When ThCr2Si2-type ScCo2Si2 is calculated with LDA (VWN), the density of electronic states g(E) within roughly 0.4 eV on either side of the Fermi level is 0.562 states/eV per atom.
We ran PET-OMAD-S+D3(BJ) (machine-learned potential) on wurtzite AlN (P63mc) and found that its volume is 10.3 Å^3/atom. In experiments on it, the volume is 10.43 Å³/atom (diffraction).
When TaVN2 (P-6m2) is calculated with PET-OMat-S (machine-learned potential), the ΔEf is -1.16 eV per atom.
We ran optB86b-vdW on Li (Fm-3m) (+1.2% (110) biaxial strain) and found that its density of electronic states g(E) within roughly 0.2 eV on either side of the Fermi level is 0.497 states/eV per atom, its avg. Fermi velocity vF is 8.019 10⁵ m/s, its Drude plasma energy ħω_p averaged over directions is 6.583 eV, its direction-averaged ρλ is 9.656 10⁻¹⁶ Ω m², its strain energy is 0.335 meV atom⁻¹ and its average of the two in-plane principal stresses (tension taken as positive) is 0.223 GPa. Experimentally, unstrained Li (Im-3m) has a plasma energy of 6.4 eV (by fitting optical data).